LDA gives indium antimonide (InSb) [P4/nmm] an E_form of 0.13 eV per atom. Experiment gives InSb (F-43m) a formation enthalpy of -0.158 eV/atom (298.15 K).

PBEsol0 gives ordered PbZr0.5Ti0.5O3 [Pmm2] (-4.5% [010] uniaxial strain, lateral dimensions fixed) a computed direct band gap of 4.152 eV.

r²SCAN predicts that a sheet of GeBi2Te4 has an ionization energy of 5.36 eV.

GGA-PBEsol predicts that h-tungsten trioxide [P6/mmm] has a computed electronic band gap of 0.56 eV. In the lab, WO3 (P6/mmm) shows a band gap of 2.81 eV (nanostructure, UV-vis diffuse reflectance).